Calculated properties

crystal	symmetry	case	functional	remark	result	experimental value
Al2 S1 Se1 Te1	P1	ordered, space group P1, 52% unlike pairs	r²SCAN	-	D_calc 3.638 g cm⁻³; mean distance to the closest neighbouring atom 2.377 angstrom; lattice parameter a 6.903 angstrom; unit-cell parameter b 6.973 angstrom; lattice constant c 8.793 angstrom	-
Sb2 Se2 Te1	R-3m	-	r2SCAN+D3(BJ)	-	atomic volume 28.8 Å³/atom	Sb2 Se2 Te1 (R3m): volume 28.79 Å³/atom (diffraction)
Al7 Cu5	Amm2	-	HSE	-	density of states within about 0.4 eV of the Fermi energy 0.270 states/eV per atom	-
CuBiO2	Pma2	-	LDA	-	atomic volume 16.0 Å³/atom	-
Cu2CdO4	I41/a	-	r²SCAN	-	computed Eg (direct) 0.531 eV	-
Ag3 Al1 B8	P6/mmm	-	SG4	-	atomic volume 9.7 Å³/atom	-
Cr2 Mo1 N4 Ti1	Pmm2	at p = 4.5 GPa	PBEsol+DMFT	-	computed E_gap 0.00 eV	-
O2 Si1	Ia-3d	-1.5% biaxial strain parallel to (111)	BKS (force field)	-	atomic volume 17.4 Å³/atom	unstrained O2 Si1 (P3121): volume 12.62 Å³/atom (diffraction)
Ba2 O5 Sc2	C2/m	-	LDA	doubtful: it includes the strain energy of another functional's geometry	heat of formation -3.42 eV atom⁻¹	-
Pb2Hg2S3Te	Pmmm	-	GGA-PBEsol	-	heat of formation -0.24 eV atom⁻¹	-
Ag1 Al1 Pd1 Zn1	P4/nmm	-	GGA-PBEsol	-	atomic volume 14.7 Å³/atom	-
Cr1 Pt6 W1	P-6m2	-	r²SCAN	doubtful: two programs disagree under PBEsol	magnetic moment 0.41 μB/atom	-